Calculations on cuprous selenide (Cmcm) with DFT (PBEsol) yield a volume of 17.0 Å^3/atom. Measurements on Cu2Se (F-43m) find a volume of 16.60 Å³/atom (diffraction). Calculations on AgSn2Sb (R-3m) (-0.5% biaxial strain in the (0001) plane) with DFT-LDA yield a volume of 25.0 Å^3/atom. With rev-vdW-DF2, we obtain for VTi3Te8 (R-3m) a volume of 27.0 Å^3/atom. Calculations on Sn4Ge5Si5 (R3m) with PET-OMat-S (machine-learned potential) yield a volume of 26.0 Å^3/atom. With r2SCAN+rVV10, we obtain for Fe2Pd3Ni3 (Pmmm) (-2% biaxial strain in the (001) plane) a volume of 12.3 Å^3/atom. Calculations on Ti2CuAl2 (R3m) (-2% uniaxial strain along [0001]) with EAM (force field) yield a volume of 16.2 Å^3/atom. Calculations on Cu2In3Si2 (C2/m) with HSE06 hybrid DFT (remark: doubtful: it relaxed to a cell whose proportions differ from the given one's by over 8%) yield a volume of 18.9 Å^3/atom. Calculations on MoOs3 (Pmmn) (+1.5% biaxial strain in the (100) plane) with r2SCAN meta-GGA yield a volume of 14.7 Å^3/atom. With r2SCAN meta-GGA, we obtain for Nb5Ag2 (I4/mmm) (-1.2% biaxial strain in the (110) plane) a volume of 17.6 Å^3/atom. Calculations on Pt12Ag3Sn (P4/mmm) with r2SCAN meta-GGA yield a volume of 15.8 Å^3/atom. With DFT-LDA, we obtain for CeCoGeH (P4/nmm) (-2.4% biaxial strain in the (110) plane) a volume of 13.4 Å^3/atom. In experiments on unstrained CeCoGeH (P4/nmm), the volume is 15.78 Å³/atom (diffraction). Calculations on Zr2N2O (C2/m) (+1% biaxial strain in the (100) plane) with r2SCAN meta-GGA yield a volume of 12.3 Å^3/atom. Calculations on tantalum monocarbide (P63/mmc) with SCAN yield a volume of 12.9 Å^3/atom. Experimentally, TaC (Fm-3m) has a volume of 11.04 Å³/atom (diffraction). With r2SCAN+D3(BJ), we obtain for CClN (P4/nmm) a volume of 20.4 Å^3/atom. In the lab, CClN (Pmmn) shows a volume of 21.63 Å³/atom (diffraction). Calculations on WFeNi6 (P4/mmm) (at 10 GPa) with PET-OMat-S (machine-learned potential) yield a volume of 11.0 Å^3/atom. With DFT (PBEsol), we obtain for Sc4As2PSe (P4/mmm) a volume of 19.3 Å^3/atom.